DFT results

We ran PET-OMat-S (machine-learned potential) on orthorhombic CuPtNd₂ (Amm2, orthorhombic) (remark: without LO-TO splitting) and found that its top optical phonon is 142 cm-1.

In the lab, CdS (F-43m) shows a highest zone-centre phonon of 246 cm⁻¹ (film, 4.1 nm, 100 K, in situ resonant Raman). When wurtzite cadmium monosulfide (+2.25% shear strain between [0001] and [1-100]) is calculated with PET-OMat-S+D3(BJ) (machine-learned potential) (remark: without LO-TO splitting), the top optical phonon is 297 cm-1.

When BeAl2SiP4 (I-42m) is calculated with PBEsol (remark: without LO-TO splitting), the top optical phonon is 550 cm-1.

We ran PET-OMat-S (machine-learned potential) on trigonal AlRbAsH (P3m1, trigonal) (remark: without LO-TO splitting) and found that its top optical phonon is 1580 cm-1.

We ran PBEsol on Ir3Au (R-3m) (-1% biaxial strain in the (0001) plane) (remark: without LO-TO splitting) and found that its top optical phonon is 206 cm-1.

We ran r²SCAN on MnFeGa (I4mm) (remark: doubtful; without LO-TO splitting) and found that its top optical phonon is 252 cm-1.

When tetragonal Au₃Sc₂Y (P4/mmm, tetragonal) is calculated with PBEsol (remark: without LO-TO splitting), the top optical phonon is 232 cm-1.

We ran r2SCAN+D3(BJ) on β-SrGeP₂O₈ (remark: without LO-TO splitting) and found that its top optical phonon is 1213 cm-1.

We ran PBEsol on trigonal ZnCoSr₂O₂Se₂ (P3m1, trigonal) (-0.5% uniaxial strain along [11-20]) (remark: not the ground state; doubtful: the k-mesh, or the interpolation on it, may be too coarse; without LO-TO splitting) and found that its top optical phonon is 618 cm-1.

We ran r²SCAN on trigonal Al₂CuNiCo (P3m1, trigonal) (+4.5% shear strain between [0001] and [1-100]) (remark: without LO-TO splitting) and found that its top optical phonon is 411 cm-1.

When CaHfPt2Sn (I-4m2) is calculated with PET-OMat-S (machine-learned potential) (remark: without LO-TO splitting), the top optical phonon is 175 cm-1.

We ran N12 on KAgO2 (Pmmm) (remark: without LO-TO splitting) and found that its top optical phonon is 558 cm-1.

We ran r²SCAN on tetragonal HgLi₂Cl₄ (I-42m, tetragonal) (at 0.5 GPa) (remark: without LO-TO splitting) and found that its top optical phonon is 365 cm-1.

We ran LDA on YZrB4 (P6/mmm) (remark: without LO-TO splitting) and found that its top optical phonon is 761 cm-1.

When tetragonal AlGaPt₂Sr (I-4m2, tetragonal) is calculated with HSE06 (remark: without LO-TO splitting), the top optical phonon is 271 cm-1.

We ran PBEsol on rhombohedral Al₂In₃P₂Sb₃ (R3m, rhombohedral) (remark: without LO-TO splitting) and found that its top optical phonon is 402 cm-1.

When tetragonal AgO (argentic oxide) (P4₂/mmc, tetragonal) is calculated with PBEsol (remark: without LO-TO splitting), the top optical phonon is 474 cm-1.

We ran PET-OMAD-S (machine-learned potential) on hexagonal InZnMg (P-62m, hexagonal) (remark: without LO-TO splitting) and found that its top optical phonon is 203 cm-1.

When monoclinic TeSe₂ (C2/m, monoclinic) is calculated with r2SCAN+D3(BJ) (remark: without LO-TO splitting), the top optical phonon is 225 cm-1.

We ran rVV10 on orthorhombic AgNCO (Cmcm, orthorhombic) (remark: without LO-TO splitting) and found that its top optical phonon is 2131 cm-1.

When rhombohedral LaNa₂CsCl₆ (R3, rhombohedral) (on the lattice of CsNa2YCl6) is calculated with PBEsol (remark: without LO-TO splitting), the top optical phonon is 251 cm-1.

When monoclinic AlScN₂ (C2/m, monoclinic) is calculated with PET-MAD-S 1.6 (machine-learned potential) (remark: without LO-TO splitting), the top optical phonon is 724 cm-1.

When In5Sb3Se3 (Pmm2) is calculated with PBEsol (remark: without LO-TO splitting), the top optical phonon is 228 cm-1.

We ran PET-OMat-S (machine-learned potential) on tetragonal Ni₃PdGe₂ (P4mm, tetragonal) (remark: without LO-TO splitting) and found that its top optical phonon is 296 cm-1.